{"compound": "HfNb3WC5", "space_group": "#160", "system": "neutral antisite hafnium on the niobium sublattice (Hf_{Nb}) (site 1 of 3), relative to the pure elements, supercell of 40 atoms", "method": "HSE", "remark": "doubtful: it includes the strain energy of another functional's geometry", "defect formation energy [eV]": -1.15}
{"compound": "ilmenite-type magnesium metasilicate", "system": "hafnium at the magnesium position (Hf_{Mg}), 1 in every 14 substituted", "method": "MACE-MPA-0 (machine-learned potential)", "energy of substitution [eV]": 1.71}
{"compound": "perovskite LaNiO3", "space_group": "#167", "method": "r2SCAN+rVV10", "electronic DOS in a window of about ±0.4 eV centered on the Fermi energy [states/eV per atom]": 0.269}
{"compound": "HfTaGe(001) slab", "space_group": "#139", "system": "14.6 Å slab", "method": "r²SCAN", "electronic DOS in a window of about ±0.2 eV centered on the Fermi energy [states/eV per atom]": 0.470}
{"compound": "Y6GaAs2", "system": "(10-10) film, about 14 Å thick (on the ordered crystal's own axes), with La for the outermost Y", "method": "r²SCAN", "E_vac − EF [eV]": 2.79}
{"compound": "Sc2NiIn(110) slab", "space_group": "#123", "system": "11.2 Å slab", "method": "GGA-PBEsol", "surface energy [J/m2]": 1.28}
{"compound": "ordered Hg0.5Zn0.5O(10-10) slab", "space_group": "#166", "system": "5.5 Å slab", "method": "GGA-PBEsol", "ionization potential (IP) [eV]": 5.14}
{"compound": "TaIr", "space_group": "P4/mmm", "experimental value": "TaIr (Pmma): volume = 15.47 Å³/atom (diffraction)", "method": "DFT-LDA", "cell volume per atom [A^3/atom]": 15.3}
{"compound": "Cu2TeCl6", "space_group": "#148", "system": "freestanding sheet, 1-layer-thick film", "method": "r2SCAN+D3(BJ)", "CBM depth below vacuum [eV]": 4.32}
{"compound": "A15 V3Pt", "space_group": "#223", "system": "aluminum at the platinum position (Al_{Pt}), with 12.5% aluminum", "method": "MN12-L", "electronic DOS in a window of about ±0.4 eV centered on the Fermi energy [states/eV per atom]": 0.926}
{"compound": "TlNO2", "space_group": "P3121", "system": "(10-10) surface, 6.4 Å film", "method": "HSE12s", "computed band gap [eV]": 3.49}
{"compound": "HfNbPd(100) slab", "space_group": "#129", "system": "6.8 Å slab", "method": "GGA-PBEsol", "electronic DOS in a window of about ±0.2 eV centered on the Fermi energy [states/eV per atom]": 1.064}
{"compound": "Sb8Se3", "space_group": "C2/m", "system": "neutral Sb vacancy (site 1 of 4), 44-atom cell, Se-rich", "method": "rVV10", "defect formation energy [eV]": 1.27}
{"compound": "Ti2Sn3S6Se4", "space_group": "#12", "system": "freestanding sheet, 2-layer slab", "method": "DFT-LDA", "remark": "doubtful", "E_vac − EF [eV]": 6.19}
{"compound": "HgZn5S5Se", "space_group": "P3m1", "system": "Cl substituting for S (site 5 of 5), 1 in 20", "method": "DFT-LDA", "remark": "doubtful: it includes the strain energy of another functional's geometry", "energy of substitution [eV]": 1.25}
{"compound": "NbW3Rh4Ni8", "space_group": "#139", "method": "r²SCAN", "formation energy from the elements [eV atom⁻¹]": -0.08}
{"compound": "Fe2As2SbP", "space_group": "#12", "method": "r²SCAN", "P–neighbour distance averaged over the 4 closest atoms [angstrom]": 2.366, "Sb–neighbour distance averaged over the 4 closest atoms [angstrom]": 2.491}
{"compound": "ordered Hf0.25Zr0.75O2", "space_group": "#121", "system": "neutral hafnium self-interstitial (Hf_{i}), 24 atoms/cell", "method": "GGA-PBEsol", "lowest photon energy hν with α ≥ 10 μm⁻¹ [eV]": 1.040, "index of refraction at 589 nm": 2.272, "index of refraction at 193 nm": 2.934, "extinction coefficient at 193 nm": 0.789}
{"compound": "Mn2ZnGa(110) slab", "space_group": "#225", "system": "4.1 Å slab", "method": "r2SCAN+rVV10", "E_vac − EF [eV]": 4.29}
{"compound": "V6WGe", "space_group": "#200", "system": "neutral antisite germanium on the vanadium sublattice (Ge_{V}), relative to the pure elements, supercell of 32 atoms", "method": "optPBE-vdW", "remark": "doubtful: it includes the strain energy of another functional's geometry", "defect formation energy [eV]": 0.72}
{"compound": "La3Pt9ZnB2", "space_group": "P-3m1", "system": "C substituting for B, 1 in 4", "method": "OFR2", "remark": "doubtful: it includes the strain energy of another functional's geometry", "energy of substitution [eV]": 1.98}
{"compound": "SrRh2O6", "space_group": "#162", "system": "neutral oxygen self-interstitial (O_{i}), 27 atoms/cell", "method": "HISS", "net spin magnetization integrated over the cell [μ_B]": 12, "largest on-site spin moment [μ_B]": 0.973}
{"compound": "ZrCuAl(10-10) slab", "space_group": "#189", "system": "11.3 Å slab", "method": "PET-OMat-S (machine-learned potential)", "surface energy [J/m2]": 1.87}
{"compound": "VPt4", "space_group": "#12", "system": "hafnium at the vanadium position (Hf_{V}), 1 in every 6 substituted", "method": "r²SCAN", "energy of substitution [eV]": -1.75}